First-principles data

At the GFN1-xTB (tight binding) level, ordered Sn0.125Ge0.125Si0.75 in #1 (P1 order with 67% unlike pairs) shows a mean atomic volume of 23.2 Å^3/atom.

According to GFN1-xTB (tight binding), rutile TiO2 (+1.5% uniaxial strain along [001]) has an energy difference ΔE with respect to the unstrained lattice of 1.568 meV per atom and a uniaxial stress (tension positive) of 3.545 GPa.

According to LDA, SnGeSb2S5 in #160 has a mean atomic volume of 22.4 Å^3/atom.

At the PBEsol level, Ni4HgGe in P-6m2 shows a formation energy per atom of -0.02 eV/atom.

At the GFN1-xTB (tight binding) level, NbMoS2Se2 in #156 shows a mean atomic volume of 17.6 Å^3/atom.

At the SevenNet-0 (machine-learned potential) level, Zn2Sc3AlO8 in R-3m shows a bulk modulus B_0 of 151 GPa.

At the PBE level, TaN in Fm-3m (on the lattice of CrN) shows a mean distance to the closest neighbouring atom of 2.075 Å and a ⟨d_NN⟩ (Ta site, 6-fold coordination) of 2.075 Å.

In experiments on BaSrTi2O6 (alloy, Pm-3m), the smallest direct gap is 3.96 eV (film, optical transmittance). According to rev-vdW-DF2, BaSrTi2O6 in Amm2 (-0.5% biaxial strain in the (010) plane) has a calculated lowest direct bandgap of 2.307 eV.